Calculated properties

At the DFT-PBE level, wurtzite GaSb (remark: doubtful) shows a shear modulus (VRH average) of 26.50 GPa, a VRH Young's modulus of 66.46 GPa, a C11 of 82.26 GPa, a C12 of 33.05 GPa, a C13 of 18.32 GPa and a C33 of 101.7 GPa. When GaSb (phase not stated) is measured, the shear modulus is 34.2 GPa (isotropic average). When GaSb (sphalerite, F-43m) is measured, the Young's modulus is 76 GPa.

At the PET-MAD-S 1.6 (machine-learned potential) level, GeRu4Sn3 (R3) shows a shear modulus (VRH average) of 62.36 GPa, a VRH Young's modulus of 162.9 GPa, a C11 of 227.5 GPa, a C12 of 97.68 GPa, a C13 of 90.11 GPa and a C33 of 249.0 GPa.

According to MACE-MPA-0 (machine-learned potential), P2TaV (Imm2) has a shear modulus (VRH average) of 132.0 GPa, a VRH Young's modulus of 325.2 GPa, a Voigt-Reuss-Hill Poisson ratio ν_VRH of 0.232, an isotropic aggregate V_P of 6.676 km s⁻¹, a polycrystalline transverse sound velocity of 3.946 km s⁻¹ and a θ_D from the mean sound velocity of 535.1 K.

According to GFN1-xTB (tight binding), Ga5ScN6 (Cm) has a shear modulus (VRH average) of 39.60 GPa, a VRH Young's modulus of 105.3 GPa, a Voigt-Reuss-Hill Poisson ratio ν_VRH of 0.329, an isotropic aggregate V_P of 5.387 km s⁻¹, a polycrystalline transverse sound velocity of 2.719 km s⁻¹ and a θ_D from the mean sound velocity of 392.8 K.

According to MACE-MPA-0 (machine-learned potential), CoO6Zn5 (Cm) (remark: not the ground state) has a shear modulus (VRH average) of 39.75 GPa, a VRH Young's modulus of 108.2 GPa, a Voigt-Reuss-Hill Poisson ratio ν_VRH of 0.362, an isotropic aggregate V_P of 5.838 km s⁻¹, a polycrystalline transverse sound velocity of 2.717 km s⁻¹ and a θ_D from the mean sound velocity of 393.7 K.

At the PET-OMat-S (machine-learned potential) level, Al2CoTa (Fmmm) shows a shear modulus (VRH average) of 33.20 GPa, a VRH Young's modulus of 92.26 GPa, a Voigt-Reuss-Hill Poisson ratio ν_VRH of 0.390, an isotropic aggregate V_P of 4.723 km s⁻¹, a polycrystalline transverse sound velocity of 2.008 km s⁻¹ and a θ_D from the mean sound velocity of 275.2 K.

At the PET-OMAD-S+D3(BJ) (machine-learned potential) level, antifluorite Li2Se shows a shear modulus (VRH average) of 27.86 GPa, a VRH Young's modulus of 66.76 GPa, a C11 of 69.74 GPa, a C12 of 20.42 GPa, a C44 of 30.23 GPa and a Voigt-Reuss-Hill Poisson ratio ν_VRH of 0.198.

At the CHGNet 0.3.0 (machine-learned potential) level, wurtzite OZn (P63mc) shows a shear modulus (VRH average) of 32.73 GPa, a VRH Young's modulus of 90.11 GPa, a C11 of 168.0 GPa, a C12 of 107.2 GPa, a C13 of 91.24 GPa and a C33 of 178.5 GPa. In experiments on it, the shear modulus is 44 GPa (wurtzite, ceramic), the Young's modulus is 122 GPa (hexagonal, polycrystal, 293 K), the C11 is 209.7 GPa (single crystal), the C12 is 121.1 GPa (single crystal, 300 K), the C13 is 105.1 GPa (single crystal, 300 K) and the C33 is 210.9 GPa (single crystal).